crystal  space group  system  theory  result  measured
Ga₃In₃P₂As₄  P3m1, trigonal  -  N12-SX  theoretical smallest direct gap 0.931 eV  -
C₁₀H₁₀Br₂N₂Pd  C2/m, monoclinic  -  HSE06  theoretical smallest direct gap 3.614 eV  -
Ga₄P₃As  R3m, rhombohedral  -  HSE06  theoretical smallest direct gap 2.130 eV; hole mass (harmonic mean over directions) 0.222 m_e  -
C18H8N4O2  C2/m  +2% uniaxial strain along [100], other dimensions held  DD-PBE0  theoretical smallest direct gap 3.811 eV  -
PbRb₂Se₂O₈  R3̄m, rhombohedral  -  DSH  theoretical smallest direct gap 7.506 eV  -
C₆H₁₀O₃  P3₂, trigonal  at 4 gigapascals  GW (G0W0 from HSE06)  theoretical smallest direct gap 8.294 eV  -
C₂₆H₁₈N₄Ni  Cmc2₁, orthorhombic  at 3 gigapascals  TM  theoretical smallest direct gap 1.244 eV  -
CaC₂  I4/mmm, tetragonal  at 2 gigapascals  PBEsol+D3(BJ)  theoretical smallest direct gap 1.965 eV  -
AlInIr₂Ti₂Mg₂  P4̄m2, tetragonal  -  WC  theoretical smallest direct gap 0.972 eV  -
MgAsP  C222, orthorhombic  sheared by +2.25% between the [001] and [010] axes  HSE06  theoretical smallest direct gap 1.751 eV; median energy of the optical transitions 4.956 eV; energy relative to the unstrained cell 1.099 meV/atom; shear stress 0.684 GPa  -
α-Li₃Sb  -  +3.6% (0001) biaxial strain, out-of-plane dimension fixed  PBEsol+SOC  theoretical smallest direct gap 1.513 eV  Li3Sb (Fm-3m): smallest direct gap 3.1 eV (film, optical)
Na2PdO3  C2/m  -  HSE06  theoretical smallest direct gap 2.834 eV  -
LaHO₂  P2₁/m, monoclinic  -  HSE06  theoretical smallest direct gap 5.699 eV  -
MgSbTe₂Br  C2/m, monoclinic  -  mBEEF  theoretical smallest direct gap 1.637 eV  -
CCl2F2  Fdd2  -  r2SCAN+D3(BJ)  theoretical smallest direct gap 6.159 eV  -
pyrochlore Ta₂Ca₂O₇  -  uniaxial strain ∥ [110]: -0.5%  DD-RSH-CAM  theoretical smallest direct gap 4.554 eV  -
Sr₂ZnPBi  P2₁/m, monoclinic  -  r2SCAN+SOC  theoretical smallest direct gap 0.570 eV  -
SrBaGeS₄  P2₁/m, monoclinic  -  HSE06  theoretical smallest direct gap 3.744 eV  -
TeSe3O8  Pm  +2% uniaxial strain along [010], other dimensions held  DD-r2SCANH  theoretical smallest direct gap 5.703 eV; median energy of the optical transitions 9.075 eV  -
BeP₂  P2₁/c, monoclinic  -  PBEsol0  theoretical smallest direct gap 2.435 eV  -
SiTe  Cmc2₁, orthorhombic  uniaxial strain ∥ [001]: +1.5%  HSE06  theoretical smallest direct gap 0.895 eV  -
Kr  P6₃/mmc, hexagonal  -  ωB97X  theoretical smallest direct gap 12.93 eV  Kr (solid, Fm-3m): band gap 11.6 eV (single crystal)
C₄H₆O₂  P2₁/c, monoclinic  at 3 gigapascals  HSE06+D3  theoretical smallest direct gap 6.738 eV; hole mass (harmonic mean over directions) 3.381 m_e  -
Cd5SeTe4  I-4  -  HSE06@PBE  theoretical smallest direct gap 1.380 eV  Cd5SeTe4 (alloy, F-43m): band gap 1.43 eV (photoluminescence)